Q: What does DFT (PBEsol) give for Hf2ZrSi3N8 (space group P1) (-1% biaxial strain in the (010) plane)?
A: The volume is 11.4 Å³/atom.

Task: estimate the DFT-LDA result for Si₂GeO₆ (space group C222) (-2% equibiaxial strain in (001)).
Answer: volume 14.2 Å³/atom

Q: What does DFT (PBE) give for K₂IrMoO₆ (space group P4/mmm)?
A: The volume is 12.3 Å³/atom.

Task: estimate the DFT (PBEsol) result for Zr₃P₂S₃ (space group P6̄2m) (-1% uniaxial deformation along [0001]).
Answer: volume 19.0 Å³/atom

Task: estimate the PET-OMAD-S (machine-learned potential) result for LiW₂O₄ (space group Fd3̄m).
Answer: volume 10.1 Å³/atom

Task: estimate the r2SCAN meta-GGA result for vanadium aluminum carbide MAX phase.
Answer: volume 11.8 Å³/atom

Q: What does DFT-LDA give for ordered W₀.₂₅Mo₀.₇₅C (space group P6₃/mmc)?
A: The volume is 10.2 Å³/atom.

Task: estimate the EAM (force field) result for Fe₂Co₃Pt₃ (space group P4mm).
Answer: volume 12.4 Å³/atom

Q: What does PET-OMat-S (machine-learned potential) give for Cs₂NaCoF₆ (space group Fm3̄m) (-1.5% uniaxial deformation along [111])?
A: The volume is 16.7 Å³/atom.

Q: What does PET-MAD-S 1.6 (machine-learned potential) give for ordered Ta₀.₂₅Nb₀.₇₅N (space group Pmm2) (-1% equibiaxial strain in (001))?
A: The volume is 10.5 Å³/atom.

Q: What does DFT (PBEsol) give for Li₄Fe₃CoO₈ (space group R3̄m) (-0.5% uniaxial deformation along [0001])?
A: The volume is 8.6 Å³/atom.

Task: estimate the DFT (PBEsol) result for ZrW₃TiC₅ (space group R3m).
Answer: volume 10.6 Å³/atom

Task: estimate the DFT-LDA result for Nb₅CN₄ (space group R3̄m) (at 6 GPa).
Answer: volume 10.4 Å³/atom

Q: What does optB88-vdW give for Li₂PtGa (space group F4̄3m)?
A: The volume is 14.1 Å³/atom.
As measured, Li2PtGa (F-43m) has a volume of 13.97 Å³/atom (diffraction).

Q: What does r2SCAN meta-GGA give for ordered Ta₀.₇₅Nb₀.₂₅C (space group C2/m)?
A: The volume is 11.2 Å³/atom.

Task: estimate the PBE+D3(BJ) result for 1T-SnSe2 (space group P-3m1) (-1% biaxial strain in the (0001) plane).
Answer: volume 25.2 Å³/atom
Experimentally, unstrained SnSe2 (P-3m1) has a volume of 25.74 Å³/atom (diffraction).

Q: What does DFT (PBEsol) give for Sr2RuNbO6 (space group I4/m) (-1% uniaxial strain along [110])?
A: The volume is 12.3 Å³/atom.

Task: estimate the PET-MAD-S 1.6 (machine-learned potential) result for rutile tin dioxide.
Answer: volume 12.1 Å³/atom
Experiment gives SnO2 (P42/mnm) a volume of 11.92 Å³/atom (diffraction).

Q: What does r2SCAN meta-GGA give for In₄NPAs₂ (space group Cm)?
A: The volume is 24.1 Å³/atom.

Q: What does rigid-ion Morse (force field) give for ZrTi3O8 (space group C222) (-1.5% uniaxial strain along [001])?
A: The volume is 12.1 Å³/atom.

Q: What does MACE-MPA-0 (machine-learned potential) give for Ti₃Ta₃Al₂C₄ (space group P3̄m1) (-1.6% equibiaxial strain in (112̄0))?
A: The volume is 12.6 Å³/atom.

Q: What does r2SCAN meta-GGA give for α-ditungsten carbide (space group P3̄m1)?
A: The volume is 12.5 Å³/atom.

Q: What does DFT (PBE) give for half-Heusler titanium cobalt antimonide (-1.2% equibiaxial strain in (111))?
A: The volume is 16.8 Å³/atom.

Task: estimate the rev-vdW-DF2 result for Hf₃Si₃C₄Ge₂ (space group P3m1).
Answer: volume 15.6 Å³/atom